{"formula": "cubic Li2S", "experiment": "formation enthalpy = -1.525 eV/atom (298 K)", "xc": "PBEsol", "formation energy from the elements [eV per atom]": -1.36}
{"formula": "monoclinic BiBrO2Sr", "sg": "P2_1/m, no. 11", "xc": "r²SCAN+rVV10", "formation energy from the elements [eV per atom]": -2.21}
{"formula": "tetragonal MgTi intermetallic", "sg": "P4/nmm, no. 129", "xc": "rVV10", "remark": "doubtful: it includes the strain energy of another functional's geometry", "formation energy from the elements [eV per atom]": 0.02}
{"formula": "monoclinic Mg4Ru2AlIn intermetallic", "sg": "C2/m, no. 12", "xc": "PBEsol", "formation energy from the elements [eV per atom]": -0.10}